Calculated properties

cobalt pyrophosphate (space group P2₁/c, monoclinic) by ωB97X → net magnetization 0.55 μ_B/atom
TaNi3 (space group Pmmn), +2% uniaxial strain along [100] by SevenNet-l3i5 (machine-learned potential) → atomic volume 12.4 Å^3/atom; vs experiment: unstrained TaNi3 (Pmmn): volume 12.34 Å³/atom (diffraction)
YLuTi₂O₇ (space group C2, monoclinic) by BLYP (remark: doubtful: it includes the strain energy of another functional's geometry) → ΔH_f -3.56 eV/atom
Ru₄IrNiAl₆ (space group P4mm, tetragonal) by LDA (remark: doubtful: it includes the strain energy of another functional's geometry) → ΔH_f -0.72 eV/atom